Simulation summary

crystal	symmetry	system	measured	method	remark	result
indium gallium oxide (InGaO3)	Cm, monoclinic	-	-	GGA-PBEsol	-	direction-averaged hole mass m_h (harmonic mean) 1.880 mₑ
TiAuCu2	P4/mmm	-	-	GGA-PBEsol	-	lattice parameter a 3.144 Å; cell length c 5.679 Å; D_calc 11.00 g/cc; mean NN distance 2.630 Å; shortest bond length from Ti to its first coordination sphere 2.621 Å; maximum distance from Ti to its first-shell neighbors 3.144 Å
ZnTe	R3m	-	ZnTe (phase not stated): band gap 2.26 eV (300 K, direct; zincblende and wurtzite not distinguished)	HSE06 hybrid DFT	-	theoretical energy band gap 2.1 eV
lead(II) zirconate (PbZrO3)	P4mm, tetragonal	-	-	DFT-LDA	without LO-TO splitting	ω_max(Γ) 573 cm⁻¹
ordered WSe1.75Te0.25	Cm, monoclinic	(100) in-plane biaxial strain of +2.4%	-	PET-OMat-S+D3(BJ) (machine-learned potential)	-	mean atomic volume 21 Å³/atom
titanium(IV) oxide (TiO2)	P42/nmc, tetragonal	same cell size and shape as ZrO2	unstrained TiO2 (anatase, I41/amd): smallest direct gap 3.98 eV (experiment quoted from earlier work)	WC	-	theoretical minimum direct energy gap 2.034 eV
potassium zinc phosphide (K4ZnP2)	C2221, orthorhombic	(001) in-plane biaxial strain of +3%	unstrained K4ZnP2 (R-3m): volume 34.53 Å³/atom (diffraction)	DFT-LDA	-	mean atomic volume 30 Å³/atom
zirconium vanadium carbide (ZrVC2)	P4/mmm, tetragonal	-	-	SevenNet-l3i5 (machine-learned potential)	without LO-TO splitting	ω_max(Γ) 619 cm⁻¹
anhydrous lithium hydroxide (LiOH)	P4/nmm, tetragonal	(001) in-plane biaxial strain of -1%	-	r²SCAN+D3(BJ)	-	CBM effective mass 0.69 mₑ
defect chalcopyrite cadmium selenogallate	-	(110) in-plane biaxial strain of -1%	-	GGA-PBEsol	-	direction-averaged hole mass m_h (harmonic mean) 0.270 mₑ; E_strained − E_unstrained 1.373 meV per atom; average in-plane stress (tensile positive) -0.761 GPa
intermetallic MoCoCu2	Amm2, orthorhombic	+2% uniaxial deformation along [100]	-	SevenNet-0 (machine-learned potential)	-	mean atomic volume 13 Å³/atom
ordered GeSe0.5Te0.5	-	ultrathin sheet	-	r²SCAN+rVV10	-	theoretical energy band gap 0.7 eV
lithium metaniobate (LiNbO3)	Amm2, orthorhombic	-	LiNbO3 (R3c): formation enthalpy -1338 kJ/mol, or -2.774 eV/atom	GGA-PBE	doubtful: it includes the strain energy of another functional's geometry	ΔE_f -2.5 eV atom⁻¹
HfSSe	P2/m, monoclinic	-1% uniaxial deformation along [001]	-	PET-OMat-S+D3(BJ) (machine-learned potential)	-	mean atomic volume 23 Å³/atom
cadmium zinc oxide (CdZn5O6)	Pmm2, orthorhombic	(001) in-plane biaxial strain of +0.8%	-	GGA-PBE	-	mean atomic volume 13 Å³/atom
MnSrSbF	P4/nmm, tetragonal	(001) in-plane biaxial strain of -0.75%	-	GGA-PBE	-	largest single-site spin moment (m_max) 4.266 μB
PbFCl-type CaFCl	-	-	-	GGA-PBE	-	theoretical energy band gap 5.7 eV
ordered GaSe0.5S0.5	P-6m2, hexagonal	(0001) in-plane biaxial strain of -1%	-	HSE06@PBE	-	theoretical energy band gap 2.0 eV
CsCl-type GaCo	-	(001) in-plane biaxial strain of -4.5%	-	r2SCAN meta-GGA	-	near-Fermi-level density of states (DOS, window half-width ≈ 0.2 eV) 0.480 states/eV per atom; avg. Fermi velocity v_F 4.154 10⁵ m/s; E_strained − E_unstrained 23.38 meV per atom; average in-plane stress (tensile positive) -6.891 GPa
SbBN2	C2/m	-1.2% biaxial strain in the (100) plane	-	rVV10	-	E_strained − E_unstrained 4.815 meV per atom; average in-plane stress (tensile positive) -4.634 GPa
intermetallic MoRh9	P-6m2, hexagonal	-	-	r2SCAN meta-GGA	-	ΔE_f 0.0 eV atom⁻¹
β′-AgZn	Pm-3m	-	-	WC	-	near-Fermi-level density of states (DOS, window half-width ≈ 0.2 eV) 0.244 states/eV per atom; avg. Fermi velocity v_F 14.60 10⁵ m/s
ordered Mg0.75Hg0.25O	P2/m, monoclinic	-	-	GGA-PBE	-	mean atomic volume 11 Å³/atom
ZnNaHCl2	Pmmm, orthorhombic	pressurized to 5 GPa	-	HSE06@PBE	-	theoretical energy band gap 3.5 eV
post-perovskite RhCaO3	-	-	-	r2SCAN meta-GGA	-	near-Fermi-level density of states (DOS, window half-width ≈ 0.2 eV) 0.272 states/eV per atom; spin polarisation in the vicinity of the Fermi level -99.09 %; largest single-site spin moment (m_max) 0.583 μB
ordered EuCd0.5Zn0.5	P4/mmm, tetragonal	pressurized to 3 GPa	-	RPBE	doubtful	near-Fermi-level density of states (DOS, window half-width ≈ 0.2 eV) 0.575 states/eV per atom; spin polarisation in the vicinity of the Fermi level -1.00 %
intermetallic MnFePtPd	Cmmm, orthorhombic	(001) in-plane biaxial strain of -2%	-	GGA-PBEsol	-	maximum distance from Mn to its first-shell neighbors 2.765 Å; out-of-plane strain normal to (001) 1.467 %
BiTe	Fm-3m	-	volume 33.85 Å³/atom (diffraction)	PET-MAD-S 1.6 (machine-learned potential)	-	mean atomic volume 34 Å³/atom
ordered Sn0.5Ge0.5Se	R-3m, rhombohedral	ε_biax = +1% in the (0001) plane, all other strains zero	-	GGA-PBE	-	E_strained − E_unstrained 1.883 meV per atom; average in-plane stress (tensile positive) 1.162 GPa
cobalt palladium gallium nitride (Co6PdGaN2)	P4/mmm, tetragonal	-	-	GGA-PBEsol	-	ΔE_f -0.2 eV atom⁻¹
ordered Hf0.5Zr0.5WP2	Pmm2, orthorhombic	(010) in-plane biaxial strain of -0.75%	-	SCAN	doubtful	near-Fermi-level density of states (DOS, window half-width ≈ 0.2 eV) 0.116 states/eV per atom
ordered W0.75Mo0.25Se2	Pmm2, orthorhombic	(010) in-plane biaxial strain of +1.5%	-	r²SCAN+rVV10	-	theoretical minimum direct energy gap 1.272 eV